First-principles data

Q: What does r2SCAN+U give for K<sub>3</sub>NiO<sub>2</sub>(SeO<sub>3</sub>) in P-1?
A: The computed bandgap energy is 1.80 eV.

Q: What does DFT (r2SCAN) give for Bi<sub>3</sub>SbF<sub>12</sub> in Pm?
A: The formation enthalpy is -2.56 eV atom⁻¹.

Task: estimate the DFT (r2SCAN) result for MgSO4 in I-4.
Answer: cell volume per atom 17.0 Å^3/atom
Experiment gives MgSO4 (Pnma) a volume of 11.30 Å³/atom (4 K, diffraction).

Task: estimate the DFT (r2SCAN) result for Ce<sub>3</sub>B<sub>2</sub>N<sub>4</sub> in Immm (non-spin-polarized).
Answer: cell volume per atom 12.8 Å^3/atom
Measurements on Ce3B2N4 (Immm) find a volume of 13.40 Å³/atom (diffraction).

Task: estimate the DFT (r2SCAN) result for Li<sub>5</sub>TlO<sub>4</sub> in Pmmn.
Answer: volumetric mass density 4.58 g/cm3, formation energy with respect to competing phases 85 meV/atom and E<sub>coh</sub> 3.77 eV atom⁻¹

Q: What does r2SCAN+U give for Mn<sub>2</sub>CrTaO<sub>6</sub> in R3?
A: The cell volume per atom is 10.9 Å^3/atom.

Q: What does r2SCAN+U give for rhombohedral lanthanum cobalt manganite?
A: The maximum on-site magnetic moment is 2.76 μB, the magnetic polarization J is 0.59 T and the E(lowest non-FM order) − E(FM) is 11 meV per magnetic atom.
Measurements on La2CoMnO6 (P21/c) find a saturation moment per atom of 0.568 μB (powder, 5 K, vibrating-sample magnetometry at 5 T).

Task: estimate the DFT (r2SCAN) result for LiMoF<sub>4</sub> in P2/c.
Answer: formation enthalpy -2.78 eV atom⁻¹

Task: estimate the DFT (r2SCAN) result for Na<sub>3</sub>Li in Cmmm.
Answer: formation enthalpy 0.03 eV atom⁻¹

Task: estimate the DFT (r2SCAN) result for Ti2CN in R-3m.
Answer: bulk modulus K 281 GPa

Q: What does r2SCAN+U give for InVF<sub>6</sub> in Imma?
A: The cell volume per atom is 19.4 Å^3/atom.

Task: estimate the PBEsol+DMFT at 600 K with a fixed double counting result for Co<sub>8</sub>Ni<sub>3</sub>Cu<sub>3</sub> in P4/mmm (double counting: fixed, kelvin: 600).
Answer: minimum of the magnetic-ion character at the VBM and at the CBM (DMFT, 0 if gapless or if the gap is set by a wide band) 0.0 %

Q: What does HSEsol give for NaHgSb in P63/mmc?
A: The volumetric mass density is 6.72 g/cm3 and the formation energy with respect to competing phases is 52 meV/atom.

Task: estimate the DFT (r2SCAN) result for LaNi<sub>3</sub>B<sub>2</sub> in P6/mmm (non-spin-polarized).
Answer: G-modulus 60 GPa and modulus of elasticity 161 GPa

Q: What does DFT (PBE) give for BeSiN2 in P2/m?
A: The formation enthalpy is -0.78 eV atom⁻¹.

Task: estimate the r2SCAN+U result for zinc-blende cobalt(II) oxide in F-43m.
Answer: maximum on-site magnetic moment 2.44 μB, magnetic polarization J 0.00 T and E(lowest non-FM order) − E(FM) -90 meV per magnetic atom
Experiment gives CoO (NaCl type) an ordered moment of 3.8 μB (for Co, low temperature, type 2 structure, moment 11.5 deg from [001], neutron diffraction).